Simulation summary

* Ni2AlFe in P4/mmm, +3% uniaxial strain along [001]: GGA-PBE total magnetic moment per atom 0.84 μ_B/atom
* MnFePtNi in Pmmm, no. 47, +1% equibiaxial strain in (001): GGA-PBE total magnetic moment per atom 1.79 μ_B/atom
* Ti3SiC4 in P-43m, no. 215, lattice fixed to that of Sn3SiC4: r²SCAN electron effective mass 0.63 m₀
* AgBeAs in P63/mmc: GGA-PBE D_calc 6.254 g/cc, mean nearest-neighbor separation 2.462 Å, unit-cell parameter a 3.807 Å, length of lattice vector c 8.115 Å, mean distance between the silver site and the 12 closest atoms 2.991 Å
* Au2CuSn3 in R-3c, no. 167: GGA-PBE mean atomic volume 22.4 Å3/atom
* ZrSnSe4 in I-4, no. 82, +3% equibiaxial strain in (110): GGA-PBEsol length of lattice vector c 11.25 Å, D_calc 4.657 g/cc, mean nearest-neighbor separation 2.541 Å, shortest bond length from Sn to its first coordination sphere 2.554 Å, d_max from Sn to its first coordination shell 2.560 Å, strain perpendicular to the (110) plane -2.214 %
* GeBi2S2Te2 in I-4m2: GGA-PBE ΔHf -0.08 eV/atom
* Tl2NiC2O6 in R-3, no. 148: r²SCAN total magnetic moment per atom 0.18 μ_B/atom
* Li4CaMgSi2 in R3m, -2% biaxial strain in the (0001) plane: PET-OMat-S (machine-learned potential) mean atomic volume 18.6 Å3/atom
* SnGeSSe in Pmc21, no. 26: rev-vdW-DF2 mean atomic volume 24.2 Å3/atom
* NbW3S8 in Pmm2, +1.5% shear strain between [100] and [001]: PBE+D3(BJ) mean nearest-neighbor separation 2.409 Å, shortest bond length from Nb to its first coordination sphere 2.431 Å, d_max from Nb to its first coordination shell 2.451 Å
* WSeTe, 2D slab, biaxial in-plane strain ε = +1%: GGA-PBEsol (remark: doubtful) electron affinity χ 3.99 eV
* low cristobalite (SiO2): Vashishta (force field) mean atomic volume 13.5 Å3/atom; vs observed: volume 14.35 Å³/atom (diffraction)
* AuCuCd4Sn4 in C2, no. 5: GGA-PBE D_calc 8.134 g/cc, mean nearest-neighbor separation 2.758 Å, unit-cell parameter a 6.363 Å, length of lattice vector b 11.94 Å, length of lattice vector c 6.371 Å, cell angle beta (conventional cell) 91.41 degrees
* NbRu in R-3m, no. 166: GGA-PBE mean atomic volume 16.1 Å3/atom; vs observed: NbRu (P4/mmm): volume 15.21 Å³/atom (diffraction)
* Li2TiTeO6 in R3, no. 146: MACE-MPA-0+D3(BJ) (machine-learned potential) (remark: without LO-TO splitting) top zone-centre optical mode 784 1/cm
* Fe4Pd in Fmmm, on the lattice of Fe4Ni: LDA total magnetic moment per atom 1.77 μ_B/atom
* V3Sb2 in R-3m, no. 166, +1% equibiaxial strain in (0001): GGA-PBEsol density of electronic states g(E) within roughly 0.2 eV on either side of the Fermi level 0.884 states/eV per atom
* Ga3AlP4 in R3m: GGA-PBE unit-cell parameter a 3.893 Å, length of lattice vector c 76.25 Å, D_calc 3.584 g/cc, mean nearest-neighbor separation 2.382 Å, shortest bond length from Ga to its first coordination sphere 2.382 Å, d_max from Ga to its first coordination shell 2.389 Å
* Li2BiNbO6 in R-3, no. 148: PET-OMat-S (machine-learned potential) mean atomic volume 11.7 Å3/atom
* BiI in P63/mmc, no. 194: vdW-DF-cx (remark: doubtful: it includes the strain energy of another functional's geometry) energy relative to the C2/m (form 1) phase 762.2 meV per atom
* PbNiCo2O4 in P2/m, no. 10: RPBE (remark: doubtful: it includes the strain energy of another functional's geometry) ΔHf -0.65 eV/atom
* Mn2PbO4 in Ama2, no. 40: r²SCAN total magnetic moment per atom 1.14 μ_B/atom
* GeSn5 in P3m1, no. 156, -4.5% uniaxial strain parallel to [0001]: GFN1-xTB (tight binding) mean atomic volume 31.8 Å3/atom
* Sn2GeC in P-4m2, no. 115: PET-MAD-S 1.6 (machine-learned potential) bulk modulus 80 GPa
* Ti3CN2 in P-3m1, +0.5% biaxial strain in the (11-20) plane: PET-OMAD-S (machine-learned potential) mean atomic volume 9.5 Å3/atom
* GeSb2Se2Te2, 2D slab, uniaxially strained in-plane by -2%, normal to a shortest lattice vector: LDA (remark: doubtful) IP 4.51 eV
* RuCu in P3m1, no. 156: r²SCAN+rVV10 density of electronic states g(E) within roughly 0.2 eV on either side of the Fermi level 1.023 states/eV per atom
* RuIr in P-6m2, no. 187: AM05 (remark: doubtful: it includes the strain energy of another functional's geometry) E − E(P4/mmm) 1.50 meV per atom
* wurtzite ZnS in P63mc, no. 186: rSCAN electron effective mass 0.19 m₀; vs observed: electron mass 0.28 m_e (experimental value quoted from Madelung's 1992 compilation)
* ordered Sn0.125Si0.875 in Amm2, no. 38, -2% equibiaxial strain in (001): PBEsol0 calculated minimum vertical band gap 1.607 eV
* Li3TaSe2Te2 in Cc, no. 9: HSE (remark: doubtful: it includes the strain energy of another functional's geometry) ΔE relative to the Cmm2 configuration 1.688 meV per atom